KZnSb (P63/mmc): theory against experiment

Volume. Calculations give 28.66 Å³/atom with DFT (LDA), 30.65 Å³/atom with AFQMC on the volume (with the RPA's size correction), 31.17 Å³/atom with DFT (r2SCAN), 30.06 Å³/atom with DFT (PBEsol), 30.83 Å³/atom with PET-MAD-S 1.6 (machine-learned potential), 30.7 Å³/atom with optB86b-vdW, 30.41 Å³/atom with r2SCAN+rVV10, 30.11 Å³/atom with SevenNet-0+D3(BJ) (machine-learned potential), 32.4 Å³/atom with PET-OMat-S (machine-learned potential), 32.36 Å³/atom with DFT (PBE), 30.65 Å³/atom with the RPA on the volume (on PBEsol's orbitals), 30.58 Å³/atom with HSEsol, 31.75 Å³/atom with hybrid DFT (HSE06) and 30.43 Å³/atom with PET-OMAD-S (machine-learned potential). In the lab it is 31.24 Å³/atom (diffraction).

Lattice constant c. Calculations give 10.57 Å with DFT (r2SCAN) and 10.66 Å with hybrid DFT (HSE06). In the lab it is 10.5 Å (diffraction).

Lattice constant a. Calculations give 4.523 Å with DFT (r2SCAN), 4.5 Å with DFT (PBEsol) and 4.548 Å with hybrid DFT (HSE06). In the lab it is 4.54 Å (diffraction).